When ScAlN2 (P3m1) is calculated with SevenNet-0 (machine-learned potential), the G_VRH is 60.45 GPa, the Hill-averaged Young's modulus is 160.5 GPa, the c11 is 233.4 GPa, the c12 is 99.60 GPa, the c13 is 120.0 GPa and the c33 is 258.6 GPa.
We ran PET-OMat-S (machine-learned potential) on ThNi2Si2 (I4/mmm) and found that its G_VRH is 72.61 GPa, its Hill-averaged Young's modulus is 187.3 GPa, its c11 is 242.6 GPa, its c12 is 93.63 GPa, its c13 is 109.4 GPa and its c33 is 228.8 GPa.
When alpha-magnesium hydride is calculated with PBE+D4, the G_VRH is 35.40 GPa, the Hill-averaged Young's modulus is 84.79 GPa, the c11 is 68.08 GPa, the c12 is 33.12 GPa and the c13 is 25.08 GPa.
We ran PET-OMat-S (machine-learned potential) on VFeP (F-43m) and found that its G_VRH is 121.2 GPa, its Hill-averaged Young's modulus is 303.8 GPa, its c11 is 357.3 GPa, its c12 is 129.4 GPa, its c44 is 126.3 GPa and its νH is 0.253.
When Mn2FeO3 (P-3m1) is calculated with SevenNet-l3i5 (machine-learned potential), the G_VRH is 33.76 GPa, the Hill-averaged Young's modulus is 95.38 GPa, the c11 is 246.1 GPa, the c12 is 159.6 GPa, the c13 is 144.5 GPa and the c33 is 243.9 GPa.
When MnFe7B4 (Cmm2) is calculated with MACE-MPA-0 (machine-learned potential), the G_VRH is 147.3 GPa, the Hill-averaged Young's modulus is 358.4 GPa, the νH is 0.216, the longitudinal sound speed in the polycrystalline material is 7.336 km s⁻¹, the transverse sound velocity vt of the polycrystalline aggregate is 4.415 km s⁻¹ and the Debye temperature (elastic) is 700.1 K.
In the lab, ZnO (P63mc) shows a Young's modulus of 127 GPa. In the lab, ZnO (wurtzite, P63mc) shows a shear modulus of 44 GPa (ceramic). When B3 zinc oxide is calculated with r²SCAN, the G_VRH is 40.49 GPa, the Hill-averaged Young's modulus is 111.4 GPa, the c11 is 177.0 GPa, the c12 is 135.3 GPa and the c44 is 63.04 GPa.
When Ni4SiGe3 (Pmn2_1) is calculated with PET-OMat-S (machine-learned potential), the G_VRH is 54.36 GPa, the Hill-averaged Young's modulus is 144.3 GPa, the νH is 0.328, the longitudinal sound speed in the polycrystalline material is 5.311 km s⁻¹, the transverse sound velocity vt of the polycrystalline aggregate is 2.688 km s⁻¹ and the Debye temperature (elastic) is 379.0 K.
When TiWCu6 (Pmm2) is calculated with EAM (force field), the G_VRH is 37.32 GPa, the Hill-averaged Young's modulus is 99.52 GPa, the νH is 0.334, the longitudinal sound speed in the polycrystalline material is 3.950 km s⁻¹, the transverse sound velocity vt of the polycrystalline aggregate is 1.974 km s⁻¹ and the Debye temperature (elastic) is 278.4 K.
We ran GFN1-xTB (tight binding) on Al6PAs5 (P3m1) and found that its G_VRH is 29.33 GPa, its Hill-averaged Young's modulus is 76.99 GPa, its c11 is 115.0 GPa, its c12 is 49.40 GPa, its c13 is 41.28 GPa and its c33 is 122.0 GPa.
Experiment gives GaN (P63mc) a shear modulus of 120 GPa (isotropic average), a Young's modulus of 290 GPa, a C11 of 390 GPa (298 K), a C12 of 145 GPa (wurtzite), a C13 of 106 GPa (single crystal, 300 K) and a C33 of 398 GPa (single crystal, 300 K). We ran GFN1-xTB (tight binding) on wurtzite GaN (P63mc) and found that its G_VRH is 52.84 GPa, its Hill-averaged Young's modulus is 134.1 GPa, its c11 is 174.5 GPa, its c12 is 63.55 GPa, its c13 is 48.49 GPa and its c33 is 200.1 GPa.
We ran GFN1-xTB (tight binding) on InGaN2 (P3m1) and found that its G_VRH is 37.59 GPa, its Hill-averaged Young's modulus is 98.46 GPa, its c11 is 136.9 GPa, its c12 is 59.78 GPa, its c13 is 54.64 GPa and its c33 is 165.5 GPa.